First-principles data

compound, symmetry, system, experiment, functional, remark, result
oxammite (C2H10N2O5), -, at 8 GPa, -, HSE06+D3(BJ), -, calculated smallest valence-to-conduction band gap at the same k-point 4.924 eV
NaYIn2Br6, "R3, no. 146", -, -, DFT (PBEsol), -, K0 16 GPa
Ru3Co4Sn2, P-3m1, -, -, PET-OMat-S (machine-learned potential), not the ground state, K0 179 GPa
In3AlN3As, Pm, -1.2% biaxial strain in the (100) plane, -, DFT (PBEsol), -, atomic volume 16.5 Å³ per atom
SnBr3, "R-3, no. 148", -, -, r2SCANh, -, calculated bandgap energy 3.28 eV
LaIrRhPt3, Imma, -, -, hybrid DFT (HSE06), -, enthalpy of formation -0.70 eV atom⁻¹
ordered Ge1.5Si0.5C, "Cm, no. 8", -, -, PET-OMat-S (machine-learned potential), -, min. optical phonon freq. at Γ (imag. as negative) 125.7 1/cm
Sn2TiTe2Se4, "C2/m, no. 12", -2% biaxial strain in the (001) plane, -, rev-vdW-DF2, doubtful: it relaxed to a cell whose proportions differ from the given one's by over 8%, atomic volume 26.5 Å³ per atom
TiW2CrN4, "P3m1, no. 156", -3.6% biaxial strain in the (0001) plane, -, DFT (r2SCAN), -, cell parameter a 2.736 Å; c-axis lattice parameter 22.43 Å; density ρ 11.96 g/cc; mean distance to the closest neighbouring atom 2.092 Å; shortest Cr–X distance (X in the first shell) 1.992 Å; longest Cr bond length in the first coordination shell 2.082 Å
TaCoNi2Al4, "P4/mmm, no. 123", -, -, DFT (PBEsol), -, "near-Fermi-level density of states (DOS, window half-width ≈ 0.2 eV) 0.433 states/eV per atom; DOS spin polarization near EF -0.28 %; maximum spin magnetic moment on a single atom 0.716 μB; E_MCA (positive: easy axis, negative: easy plane) -0.016 meV per atom; magnetocrystalline anisotropy constant K (K > 0 for an easy axis) -0.202 MJ/m³; orbital contribution to the magnetic moment of the most magnetic element 0.038 μB"
RhPdAs, "P4/nmm, no. 129", "+1.6% uniaxial strain along [100], other dimensions held", -, hybrid DFT (HSE06), -, "near-Fermi-level density of states (DOS, window half-width ≈ 0.2 eV) 0.129 states/eV per atom; E_strain 2.797 meV per atom; uniaxial stress (tension positive) 3.591 GPa"
Zr3GeO8, "I-42m, no. 121", +3.6% shear strain between [001] and [110], -, hybrid DFT (HSE06), -, calculated bandgap energy 5.78 eV
KVN2, "Fd-3m, no. 227", -, -, PET-MAD-S 1.6 (machine-learned potential), -, K0 110 GPa
NaZnP, "P-6m2, no. 187", -, -, optB88-vdW, -, me* 0.39 m_0
MgSnBi2, "P4/mmm, no. 123", on the lattice of CdSnBi2, -, hybrid DFT (HSE06), -, calculated bandgap energy 0.00 eV
Co6Zn2CdSi3, "Cmmm, no. 65", -, -, hybrid DFT (HSE06), -, calculated bandgap energy 0.00 eV
PbB2S4, I422, -, -, RS-DDH, -, calculated smallest valence-to-conduction band gap at the same k-point 3.491 eV
AgCu2S2O10, "C2/m, no. 12", -2% uniaxial strain along [010], -, DFT (r2SCAN), -, E_strain 1.318 meV per atom; uniaxial stress (tension positive) -1.362 GPa
α-AgGaO2, R-3m, -, "AgGaO2 (Pna21): volume = 13.59 Å³/atom (293 K, diffraction)", hybrid DFT (HSE06), -, atomic volume 12.1 Å³ per atom
Ba2Sc2O5, "P4/mmm, no. 123", -, -, DFT (r2SCAN), -, atomic volume 15.8 Å³ per atom
TiTa2Nb4, C2/m, -, -, DFT (r2SCAN), -, Nb-site bond length averaged over the 14 nearest neighbours 3.046 Å
infinite-layer SrCuO2, "P4/mmm, no. 123", -0.75% uniaxial strain along [001], -, DFT (r2SCAN), -, mean strain normal to the load axis 0.093 %
Ta5W4Al, P4/mmm, -, -, DFT (PBEsol), -, K0 238 GPa
Mo3Pt12Al, "P4/mmm, no. 123", -, -, PBEsol+SOC, -, "near-Fermi-level density of states (DOS, window half-width ≈ 0.4 eV) 0.954 states/eV per atom; maximum spin magnetic moment on a single atom 1.301 μB; magnitude of the largest atomic orbital magnetic moment 0.030 μB"
C4H4N8O2, "P21/c, no. 14", at 1.5 GPa, -, N12-SX, -, calculated bandgap energy 3.28 eV
BaAl2GeO6, "R-3, no. 148", -, -, hybrid DFT (HSE06), -, atomic volume 13.0 Å³ per atom
SnCd3SSe3, "I4mm, no. 107", -, -, MACE-MPA-0 (machine-learned potential), -, min. optical phonon freq. at Γ (imag. as negative) 21.97 1/cm
Cr2Fe3Ni4, C2/m, -, -, SevenNet-l3i5 (machine-learned potential), without LO-TO splitting, highest Γ-point phonon frequency 272 1/cm
ordered ZnSe0.2Te0.8, "I-4, no. 82", -, -, DFT (PBEsol), doubtful, static dielectric constant ε0 11.4
Ge6Se5Te, "C2/m, no. 12", -, -, MS2, -, atomic volume 22.4 Å³ per atom
LiLaTi2O6, "Amm2, no. 38", -, -, DFT (PBEsol), -, atomic volume 11.6 Å³ per atom
TiCo2CuAl2, Amm2, -, -, PET-OMat-S (machine-learned potential), -, atomic volume 12.7 Å³ per atom